Simulation summary

With r2SCAN, we obtain for FeAsP [Pmn2_1, No. 31] a theoretical minimum vertical gap between the valence and conduction bands of 0.76 eV.
With HSE06, we obtain for IrSbS [Pca2_1, No. 29] a theoretical minimum vertical gap between the valence and conduction bands of 2.22 eV.
Calculations on CaAl2S4 (calcium thioaluminate) [I-4, No. 82] with HSE06 yield a theoretical minimum vertical gap between the valence and conduction bands of 5.13 eV, a density ρ of 2.24 g/cm^3 and a formation energy ΔEcp relative to the most competing phases of 47 meV atom⁻¹. As measured, CaAl2S4 (Fddd) has a band gap of 4.63 eV (single crystal, 300 K, optical energy gap).
With HSE06, we obtain for TaZrS3 [P6_322, No. 182] a theoretical minimum vertical gap between the valence and conduction bands of 0.42 eV.
With r2SCAN, we obtain for Be2CaAs2 [P-3m1, No. 164] a theoretical minimum vertical gap between the valence and conduction bands of 1.74 eV.
With r2SCAN, we obtain for MgH2 (magnesium hydride) [Fd-3m, No. 227] a theoretical minimum vertical gap between the valence and conduction bands of 2.24 eV.
With r²SCAN+U, we obtain for MnFe2O6 [P312] a theoretical minimum vertical gap between the valence and conduction bands of 0.80 eV.
Calculations on NaBC2O6 [P-4m2, No. 115] with HSE06 yield a theoretical minimum vertical gap between the valence and conduction bands of 6.74 eV, a density ρ of 2.27 g/cm^3 and a formation energy ΔEcp relative to the most competing phases of 105 meV atom⁻¹.
Calculations on Bi2Ca2TeCl5 [R-3m, No. 166] with HSE06 yield a theoretical minimum vertical gap between the valence and conduction bands of 0.53 eV.
Calculations on CaCO3 (calcium carbonate) [R32, No. 155] with HSE06 yield a theoretical minimum vertical gap between the valence and conduction bands of 7.35 eV and a density ρ of 2.65 g/cm^3. Experimentally, CaCO3 (calcite, R-3c) has a density of 2.71 g/cm³ (298 K).
Calculations on Sn2BiTlS6 [Pmn2_1, No. 31] with HSE06 yield a theoretical minimum vertical gap between the valence and conduction bands of 1.80 eV.
Calculations on AgGaCl4 (silver tetrachlorogallate) [Cmcm, No. 63] with HSE06 yield a theoretical minimum vertical gap between the valence and conduction bands of 4.07 eV.
Calculations on BaLu2ZnO5 [Pnma] with HSE06 yield a theoretical minimum vertical gap between the valence and conduction bands of 4.65 eV, a density ρ of 8.75 g/cm^3 and a formation energy ΔEcp relative to the most competing phases of 28 meV atom⁻¹.
With r2SCAN, we obtain for Cs2KNiF6 [Fm-3m] a theoretical minimum vertical gap between the valence and conduction bands of 0.80 eV.
With HSE06, we obtain for MgI2 (magnesium iodide) [R-3m, No. 166] a theoretical minimum vertical gap between the valence and conduction bands of 4.75 eV.
With HSE06, we obtain for CsSrCl3 (cesium strontium chloride) [Cmcm, No. 63] a theoretical minimum vertical gap between the valence and conduction bands of 6.80 eV.